Relaxed structures from a DFT study of Pd on Si's site in GeSi (F-43m)

They can include metastable forms and reference structures, such as a clean host or a free molecule. Learned potentials proposed many of the starting structures, and made any amorphous part.

A periodic cell (Ge27PdSi26, charge -1, net moment 1 μB), relaxed in HSE06 with forces of up to 0.23 eV/Å left:
54
Lattice="-8.3202 0 8.3202 0 8.3202 8.3202 -8.3202 8.3202 0" pbc="T T T"
Ge -2.767 5.532 2.764
Ge -8.3 5.588 2.764
Si -9.651 9.692 4.116
Si -4.156 4.159 4.156
Si -6.872 6.947 4.158
Ge -5.547 5.53 5.549
Ge -8.289 8.31 5.536
Ge -11.094 11.077 5.541
Ge -11.076 5.54 5.558
Si -6.942 4.161 6.931
Si -4.152 6.926 6.924
Si -9.704 6.958 6.936
Si -6.924 9.716 6.936
Si -9.705 12.475 6.931
Si -12.524 9.69 6.978
Ge -11.078 2.772 8.307
Ge -8.326 5.547 8.31
Ge -13.869 5.59 8.334
Ge -11.108 8.312 8.348
Ge -5.538 8.31 8.32
Ge -8.31 11.093 8.327
Ge -11.098 13.853 8.324
Ge -5.636 2.784 8.369
Si -9.69 4.154 9.7
Si -6.926 6.923 9.707
Pd -15.258 9.572 9.701
Si -9.704 9.715 9.71
Si -4.145 9.712 9.699
Si -12.5 12.459 9.711
Si -6.928 12.5 9.705
Si -9.69 15.272 9.656
Si -12.491 6.957 9.767
Ge -8.242 2.787 11.022
Ge -8.316 8.31 11.092
Ge -11.096 11.088 11.104
Ge -5.545 11.087 11.085
Ge -13.848 13.867 11.107
Ge -11.074 16.629 11.077
Ge -13.814 8.379 11.169
Si -9.711 6.926 12.481
Si -12.446 9.691 12.514
Si -6.934 9.711 12.483
Si -15.239 12.469 12.471
Si -9.689 12.501 12.461
Si -12.458 15.261 12.49
Ge -11.092 8.316 13.863
Ge -13.848 11.09 13.869
Ge -8.33 11.094 13.865
Ge -16.634 13.853 13.857
Ge -13.875 16.625 13.871
Si -9.74 9.701 15.208
Si -12.487 12.501 15.272
Si -15.295 15.263 15.252
Ge -8.388 8.371 16.541

A periodic cell (Ge27PdSi26, charge -4), relaxed in HSE06 with forces of up to 0.13 eV/Å left:
54
Lattice="-8.3202 0 8.3202 0 8.3202 8.3202 -8.3202 8.3202 0" pbc="T T T"
Ge -5.521 2.77 2.764
Ge -8.316 5.577 2.782
Ge -11.005 8.32 2.755
Ge -0.062 2.919 2.877
Si -6.848 6.975 4.108
Si -4.144 4.194 4.155
Si -9.713 9.785 4.187
Ge -5.572 5.541 5.52
Ge -11.089 5.552 5.549
Ge -8.301 8.319 5.496
Ge -8.3 2.789 5.586
Ge -13.85 8.308 5.555
Ge -11.175 11.068 5.621
Si -4.139 6.92 6.914
Si -9.679 6.962 6.931
Si -6.917 9.714 6.91
Si -9.714 12.502 6.928
Si -6.848 4.131 6.99
Si -12.601 9.741 7.046
Ge -11.016 2.764 8.317
Ge -8.3 5.522 8.302
Ge -13.853 5.572 8.322
Ge -16.578 8.329 8.295
Ge -11.113 8.315 8.315
Ge -5.528 8.309 8.315
Ge -8.312 11.09 8.308
Ge -11.082 13.848 8.357
Ge -14.107 10.961 8.538
Si -12.559 12.444 9.64
Si -9.639 15.277 9.618
Si -9.697 4.203 9.738
Si -6.93 6.934 9.713
Si -9.721 9.726 9.703
Si -4.114 9.711 9.699
Si -6.931 12.5 9.71
Si -12.496 6.983 9.764
Pd -15.555 9.669 9.902
Ge -13.934 8.404 11.012
Ge -11.097 5.582 11.058
Ge -8.328 8.329 11.105
Ge -11.136 11.108 11.085
Ge -13.845 13.846 11.095
Si -12.509 9.651 12.427
Si -12.455 15.29 12.447
Si -9.731 6.962 12.502
Si -6.92 9.725 12.49
Si -15.266 12.529 12.508
Si -9.696 12.482 12.473
Ge -13.843 11.087 13.823
Ge -11.109 8.383 13.871
Ge -16.628 13.885 13.874
Si -15.28 15.263 15.233
Si -9.651 9.656 15.265
Si -12.474 12.469 15.274

A periodic cell (Ge27PdSi26, net moment 2 μB), relaxed in HSE06:
54
Lattice="-8.3202 0 8.3202 0 8.3202 8.3202 -8.3202 8.3202 0" pbc="T T T"
Ge -5.536 5.539 0.007
Ge -5.54 2.77 2.779
Ge -8.312 5.539 2.784
Ge -2.776 5.56 2.786
Ge -11.082 8.323 2.772
Ge -5.53 8.315 2.797
Si -9.664 9.695 4.138
Si -4.158 4.168 4.161
Si -6.927 6.934 4.163
Ge -5.534 5.559 5.545
Ge -8.316 2.766 5.562
Ge -2.767 2.785 5.553
Ge -11.084 5.543 5.556
Ge -13.867 8.32 5.555
Ge -8.302 8.32 5.555
Ge -8.321 13.877 5.562
Si -6.947 4.19 6.927
Si -4.149 6.946 6.935
Si -9.708 6.951 6.933
Si -6.921 9.717 6.941
Si -9.694 12.483 6.946
Si -12.504 9.694 6.974
Ge -11.075 2.765 8.323
Ge -5.555 2.863 8.343
Ge -8.318 5.573 8.321
Ge -11.086 8.321 8.338
Ge -5.535 8.323 8.326
Ge -0.007 8.306 8.304
Ge -8.311 11.09 8.331
Ge -11.078 13.878 8.319
Si -9.709 4.188 9.692
Si -12.48 6.937 9.711
Si -6.924 6.948 9.715
Pd -15.253 9.71 9.709
Si -9.701 9.716 9.719
Si -4.149 9.717 9.711
Si -12.459 12.507 9.743
Si -6.925 12.482 9.714
Si -9.694 15.251 9.72
Ge -8.291 2.865 11.091
Ge -8.314 8.322 11.104
Ge -11.09 11.086 11.111
Ge -13.849 13.896 11.112
Si -9.705 6.946 12.491
Si -12.475 9.693 12.487
Si -6.928 9.716 12.489
Si -15.218 12.51 12.506
Si -9.699 12.479 12.492
Si -12.458 15.273 12.5
Ge -11.088 8.333 13.873
Ge -13.85 11.087 13.872
Si -9.698 9.692 15.259
Si -12.466 12.478 15.263
Si -15.241 15.248 15.262

A periodic cell (Ge27PdSi26), relaxed in HSE06 with forces of up to 0.11 eV/Å left:
54
Lattice="-8.3202 0 8.3202 0 8.3202 8.3202 -8.3202 8.3202 0" pbc="T T T"
Ge -8.284 11.03 2.748
Ge -5.547 2.791 2.771
Ge -8.278 5.64 2.767
Si -4.15 4.162 4.169
Si -6.854 6.986 4.181
Si -9.687 9.645 4.167
Ge -2.77 8.284 5.55
Ge -5.539 5.53 5.569
Ge -11.085 5.565 5.555
Ge -8.287 8.306 5.58
Ge -11.083 11.095 5.556
Si -6.938 4.125 6.945
Si -4.159 6.927 6.949
Si -12.478 9.647 6.948
Si -9.695 12.481 6.945
Si -9.69 6.931 6.956
Si -6.919 9.725 6.957
Ge -8.311 5.52 8.328
Ge -5.542 8.313 8.334
Ge -13.908 11.032 8.339
Ge -8.299 11.11 8.343
Ge -11.086 13.864 8.332
Ge -13.878 5.64 8.358
Ge -11.069 8.311 8.356
Si -9.684 4.119 9.704
Si -6.927 6.919 9.713
Pd -15.244 9.496 9.712
Si -9.687 9.726 9.722
Si -4.163 9.726 9.707
Si -12.492 12.433 9.727
Si -6.923 12.531 9.717
Si -9.678 15.329 9.674
Si -12.478 6.996 9.784
Ge -11.076 5.535 11.097
Ge -8.308 8.313 11.095
Ge -2.785 8.317 11.084
Ge -11.056 11.108 11.123
Ge -13.863 13.842 11.098
Ge -13.745 8.454 11.243
Si -9.693 6.927 12.479
Si -6.933 9.726 12.472
Si -15.231 12.436 12.477
Si -9.677 12.557 12.455
Si -12.482 15.247 12.473
Si -12.388 9.745 12.575
Ge -5.553 8.314 13.847
Ge -8.336 11.117 13.833
Ge -13.835 11.107 13.911
Ge -16.631 13.859 13.867
Si -9.801 9.764 15.156
Si -12.502 12.557 15.288
Si -15.289 15.319 15.264
Ge -8.435 8.495 16.499
Ge -11.12 11.116 16.626

A periodic cell (Ge27PdSi26, charge +2), relaxed in DD-RSH-CAM:
54
Lattice="-8.3202 0 8.3202 0 8.3202 8.3202 -8.3202 8.3202 0" pbc="T T T"
Ge -2.766 2.762 0.005
Ge -5.539 2.767 2.771
Ge -2.775 5.575 2.802
Ge -5.537 8.31 2.8
Ge -0.061 2.843 2.873
Si -4.17 4.172 4.147
Si -6.995 6.948 4.157
Si -9.719 9.655 4.194
Ge -5.521 5.585 5.527
Ge -2.766 2.829 5.554
Ge -11.085 5.544 5.556
Ge -0.011 5.58 5.575
Ge -8.317 8.321 5.595
Ge -5.534 11.083 5.581
Si -6.962 4.185 6.906
Si -9.706 6.922 6.947
Si -4.158 6.959 6.94
Si -12.45 9.654 6.917
Si -6.924 9.713 6.958
Si -9.679 12.489 6.961
Ge -5.465 2.847 8.236
Ge -8.304 5.56 8.331
Ge -2.757 5.572 8.304
Ge -11.061 8.32 8.334
Ge -5.54 8.323 8.335
Ge -8.311 11.086 8.34
Ge -5.533 13.833 8.331
Ge -8.32 16.622 8.304
Si -9.712 4.176 9.68
Si -12.489 6.947 9.665
Si -6.925 6.943 9.713
Si -9.696 9.713 9.724
Si -4.154 9.715 9.707
Pd -15.249 9.799 9.708
Si -6.927 12.474 9.716
Si -12.456 12.494 9.755
Si -9.685 15.262 9.767
Ge -5.545 5.562 11.099
Ge -8.306 8.322 11.095
Ge -2.79 8.322 11.097
Ge -11.081 11.08 11.107
Ge -8.317 13.834 11.102
Si -9.693 6.959 12.487
Si -12.48 9.725 12.494
Si -6.926 9.715 12.473
Si -15.201 12.499 12.523
Si -9.713 12.478 12.495
Si -12.464 15.243 12.484
Ge -5.534 8.32 13.836
Ge -11.085 8.322 13.874
Ge -8.312 11.086 13.853
Si -9.693 9.725 15.254
Si -12.455 12.478 15.259
Si -15.176 15.26 15.27

A periodic cell (Ge27PdSi26, charge +1, net moment 1 μB), relaxed in DD-RSH-CAM:
54
Lattice="-8.3202 0 8.3202 0 8.3202 8.3202 -8.3202 8.3202 0" pbc="T T T"
Ge -5.544 2.776 2.773
Ge -0.039 2.806 2.817
Ge -8.3 5.563 2.78
Ge -2.773 5.563 2.791
Si -4.164 4.17 4.156
Si -6.929 6.959 4.165
Si -9.708 9.653 4.183
Ge -5.529 5.563 5.547
Ge -2.765 2.812 5.554
Ge -11.085 5.548 5.555
Ge -0.003 5.563 5.562
Ge -8.303 8.312 5.582
Ge -2.765 8.31 5.555
Ge -5.527 11.088 5.578
Si -6.951 4.165 6.919
Si -9.698 6.925 6.946
Si -4.156 6.946 6.944
Si -12.459 9.654 6.929
Si -6.922 9.715 6.955
Si -9.684 12.487 6.955
Ge -5.509 2.807 8.272
Ge -8.308 5.544 8.329
Ge -13.862 5.562 8.339
Ge -2.756 5.564 8.315
Ge -11.063 8.315 8.339
Ge -5.542 8.316 8.334
Ge -8.303 11.095 8.339
Ge -2.785 11.093 8.319
Si -9.713 4.162 9.687
Si -6.926 6.932 9.714
Si -12.481 6.962 9.71
Pd -15.243 9.711 9.714
Si -9.689 9.715 9.719
Si -4.161 9.716 9.711
Si -12.464 12.471 9.745
Si -6.925 12.497 9.716
Si -9.684 15.284 9.735
Ge -8.307 8.316 11.097
Ge -2.79 8.317 11.096
Ge -11.068 11.087 11.113
Ge -13.863 13.864 11.099
Ge -13.809 8.363 11.163
Si -9.695 6.945 12.484
Si -12.442 9.723 12.522
Si -6.928 9.717 12.475
Si -15.217 12.473 12.502
Si -9.696 12.505 12.48
Si -12.473 15.242 12.484
Ge -5.543 8.316 13.846
Ge -8.321 11.094 13.85
Si -9.734 9.735 15.223
Si -12.477 12.505 15.267
Si -15.227 15.282 15.27
Ge -8.365 8.379 16.586

A periodic cell (Ge27PdSi26, charge -2), relaxed in DD-RSH-CAM:
54
Lattice="-8.3202 0 8.3202 0 8.3202 8.3202 -8.3202 8.3202 0" pbc="T T T"
Ge -11.047 8.314 2.746
Ge -2.773 5.534 2.761
Ge -8.319 5.559 2.772
Ge -5.574 8.335 2.77
Si -9.609 9.726 4.073
Si -4.151 4.157 4.162
Si -6.875 6.922 4.151
Ge -5.549 5.536 5.539
Ge -8.294 8.309 5.517
Ge -11.094 11.051 5.543
Ge -8.321 13.85 5.546
Ge -8.33 2.758 5.574
Si -6.943 4.19 6.929
Si -4.142 6.932 6.913
Si -9.724 6.975 6.921
Si -6.927 9.712 6.923
Si -9.715 12.47 6.926
Si -12.572 9.726 7.02
Ge -11.046 2.754 8.311
Ge -13.862 5.558 8.321
Ge -8.336 5.578 8.302
Ge -16.618 8.318 8.308
Ge -11.132 8.313 8.345
Ge -5.53 8.317 8.31
Ge -8.319 11.084 8.322
Ge -11.094 13.85 8.324
Ge -5.679 2.866 8.427
Si -9.69 15.242 9.642
Si -9.684 4.176 9.704
Si -6.929 6.948 9.707
Pd -15.26 9.659 9.695
Si -9.722 9.713 9.712
Si -4.139 9.713 9.701
Si -12.493 12.501 9.717
Si -6.932 12.487 9.706
Si -12.499 6.932 9.771
Ge -8.174 2.865 10.991
Ge -8.33 8.316 11.103
Ge -11.128 11.077 11.107
Ge -5.543 11.085 11.091
Ge -13.84 13.906 11.117
Si -9.725 6.931 12.493
Si -12.502 9.641 12.464
Si -6.935 9.712 12.491
Si -15.23 12.513 12.487
Si -9.701 12.469 12.473
Si -12.451 15.3 12.498
Ge -13.846 11.079 13.846
Ge -11.094 8.355 13.863
Ge -11.089 13.857 13.869
Ge -13.888 16.629 13.898
Si -9.681 9.639 15.266
Si -12.473 12.469 15.267
Si -15.307 15.23 15.252

A periodic cell (Ge27PdSi26, charge -1, net moment 1 μB), relaxed in DD-RSH-CAM with forces of up to 0.20 eV/Å left:
54
Lattice="-8.3202 0 8.3202 0 8.3202 8.3202 -8.3202 8.3202 0" pbc="T T T"
Ge -8.3 5.587 2.765
Si -9.65 9.692 4.115
Si -4.155 4.159 4.156
Si -6.872 6.948 4.156
Ge -5.548 5.532 5.546
Ge -8.29 8.308 5.537
Ge -2.772 8.316 5.542
Ge -11.093 11.077 5.542
Ge -8.314 13.853 5.538
Ge -11.078 5.539 5.556
Si -6.941 4.161 6.93
Si -4.152 6.925 6.925
Si -9.706 6.955 6.936
Si -6.924 9.714 6.935
Si -9.705 12.474 6.931
Si -12.525 9.691 6.979
Ge -11.076 2.77 8.308
Ge -8.325 5.546 8.31
Ge -13.868 5.587 8.334
Ge -11.108 8.311 8.348
Ge -5.538 8.31 8.32
Ge -8.31 11.091 8.327
Ge -11.096 13.853 8.324
Ge -5.636 2.787 8.369
Si -9.69 4.154 9.7
Si -6.926 6.923 9.708
Pd -15.26 9.589 9.698
Si -9.705 9.715 9.71
Si -4.145 9.711 9.699
Si -12.499 12.46 9.712
Si -6.928 12.499 9.705
Si -9.688 15.271 9.658
Si -12.493 6.958 9.767
Ge -8.242 2.79 11.022
Ge -11.09 5.534 11.083
Ge -8.317 8.309 11.093
Ge -11.097 11.086 11.106
Ge -5.545 11.086 11.086
Ge -13.848 13.868 11.107
Ge -11.072 16.629 11.077
Ge -13.825 8.385 11.158
Si -9.711 6.925 12.481
Si -12.45 9.688 12.51
Si -6.934 9.71 12.483
Si -15.237 12.47 12.473
Si -9.689 12.499 12.462
Si -12.458 15.262 12.49
Ge -13.846 11.088 13.869
Ge -8.329 11.092 13.866
Ge -13.876 16.624 13.872
Si -9.739 9.697 15.209
Si -12.485 12.499 15.273
Si -15.294 15.261 15.253
Ge -8.38 8.373 16.549

A periodic cell (Ge27PdSi26, charge -4), relaxed in DD-RSH-CAM:
54
Lattice="-8.3202 0 8.3202 0 8.3202 8.3202 -8.3202 8.3202 0" pbc="T T T"
Ge -11.008 8.315 2.746
Ge -5.523 2.765 2.758
Ge -8.319 5.573 2.785
Si -4.143 4.19 4.147
Si -6.846 6.97 4.107
Si -9.708 9.773 4.181
Ge -5.563 5.537 5.519
Ge -8.293 8.315 5.5
Ge -8.303 2.786 5.58
Ge -11.091 5.548 5.552
Ge -13.856 8.306 5.551
Ge -11.179 11.067 5.624
Si -4.142 6.923 6.918
Si -9.684 6.965 6.928
Si -6.911 9.716 6.91
Si -9.709 12.498 6.929
Si -6.857 4.137 6.983
Si -12.614 9.73 7.06
Ge -11.015 2.758 8.31
Ge -8.298 5.531 8.298
Ge -13.855 5.567 8.326
Ge -16.575 8.328 8.289
Ge -11.11 8.312 8.322
Ge -5.53 8.306 8.317
Ge -8.307 11.086 8.308
Ge -11.083 13.844 8.351
Ge -14.119 10.977 8.547
Si -9.638 15.273 9.616
Si -9.699 4.21 9.722
Si -6.933 6.942 9.716
Si -9.717 9.729 9.704
Si -4.116 9.713 9.693
Si -12.556 12.446 9.652
Si -6.933 12.501 9.712
Si -12.498 6.98 9.766
Pd -15.563 9.674 9.903
Ge -13.936 8.405 11.011
Ge -11.092 5.582 11.059
Ge -8.333 8.327 11.11
Ge -11.131 11.102 11.088
Ge -13.842 13.856 11.095
Ge -8.375 2.939 11.196
Si -12.508 9.65 12.425
Si -9.735 6.967 12.506
Si -6.921 9.728 12.485
Si -15.248 12.539 12.517
Si -9.7 12.486 12.476
Si -12.451 15.293 12.452
Ge -13.834 11.082 13.825
Ge -8.312 5.563 13.872
Ge -11.113 8.383 13.875
Si -15.277 15.256 15.231
Si -9.65 9.656 15.26
Si -12.476 12.471 15.279

A periodic cell (Ge27PdSi26, net moment 2 μB), relaxed in DD-RSH-CAM:
54
Lattice="-8.3202 0 8.3202 0 8.3202 8.3202 -8.3202 8.3202 0" pbc="T T T"
Ge -5.536 5.54 0.006
Ge -5.54 2.769 2.779
Ge -8.312 5.54 2.784
Ge -2.776 5.56 2.785
Ge -11.081 8.322 2.772
Ge -5.539 8.322 2.788
Si -9.663 9.696 4.137
Si -4.159 4.168 4.161
Si -6.926 6.936 4.16
Ge -5.535 5.56 5.544
Ge -8.317 2.765 5.564
Ge -2.768 2.784 5.553
Ge -11.084 5.542 5.556
Ge -13.868 8.32 5.556
Ge -8.301 8.319 5.555
Ge -8.321 13.878 5.562
Si -6.946 4.188 6.928
Si -4.148 6.946 6.934
Si -9.708 6.951 6.933
Si -6.921 9.717 6.94
Si -9.694 12.483 6.946
Si -12.505 9.695 6.974
Ge -11.073 2.763 8.322
Ge -5.556 2.859 8.344
Ge -8.318 5.572 8.321
Ge -11.087 8.32 8.338
Ge -5.535 8.322 8.326
Ge 0.001 8.312 8.312
Ge -8.31 11.089 8.331
Ge -11.078 13.878 8.319
Si -9.708 4.186 9.693
Si -12.483 6.939 9.713
Si -6.924 6.947 9.715
Pd -15.253 9.718 9.709
Si -9.701 9.716 9.72
Si -4.149 9.717 9.71
Si -12.46 12.505 9.742
Si -6.925 12.483 9.714
Si -9.692 15.253 9.718
Ge -8.29 2.861 11.091
Ge -8.314 8.322 11.104
Ge -11.092 11.084 11.112
Ge -13.849 13.896 11.112
Si -9.706 6.946 12.492
Si -12.479 9.689 12.483
Si -6.929 9.716 12.489
Si -15.219 12.509 12.505
Si -9.699 12.477 12.492
Si -12.458 15.274 12.5
Ge -11.088 8.336 13.873
Ge -13.849 11.085 13.871
Si -9.694 9.688 15.263
Si -12.466 12.477 15.263
Si -15.243 15.25 15.264

A periodic cell (Ge27PdSi26), relaxed in DD-RSH-CAM with forces of up to 0.14 eV/Å left:
54
Lattice="-8.3202 0 8.3202 0 8.3202 8.3202 -8.3202 8.3202 0" pbc="T T T"
Ge -8.287 11.026 2.748
Ge -5.547 2.791 2.771
Ge -8.276 5.644 2.766
Si -4.149 4.162 4.169
Si -6.851 6.99 4.179
Si -9.688 9.643 4.168
Ge -2.77 8.277 5.549
Ge -5.541 5.53 5.567
Ge -11.086 5.564 5.555
Ge -8.287 8.305 5.582
Ge -11.082 11.096 5.557
Ge -5.514 11.107 5.593
Si -6.937 4.122 6.944
Si -12.477 9.645 6.947
Si -9.694 12.481 6.946
Si -9.689 6.927 6.958
Si -4.16 6.923 6.95
Si -6.919 9.724 6.958
Ge -8.31 5.516 8.329
Ge -5.542 8.312 8.335
Ge -13.908 11.029 8.336
Ge -8.298 11.111 8.344
Ge -11.083 13.865 8.334
Ge -13.879 5.644 8.36
Ge -11.068 8.309 8.356
Si -9.684 4.116 9.705
Si -6.927 6.917 9.713
Pd -15.245 9.509 9.71
Si -9.686 9.725 9.721
Si -4.164 9.726 9.707
Si -12.493 12.428 9.725
Si -6.923 12.532 9.717
Si -9.675 15.333 9.672
Si -12.48 7.001 9.788
Ge -11.078 5.535 11.095
Ge -8.307 8.312 11.095
Ge -2.787 8.316 11.085
Ge -11.054 11.108 11.124
Ge -13.864 13.837 11.096
Ge -13.75 8.465 11.239
Si -9.691 6.923 12.478
Si -6.932 9.725 12.472
Si -15.232 12.432 12.476
Si -9.675 12.561 12.453
Si -12.483 15.242 12.471
Si -12.385 9.746 12.578
Ge -5.553 8.312 13.845
Ge -8.336 11.117 13.83
Ge -16.629 13.859 13.868
Si -9.806 9.766 15.152
Si -12.504 12.561 15.289
Si -15.29 15.323 15.267
Ge -8.433 8.505 16.501
Ge -11.123 11.117 16.625
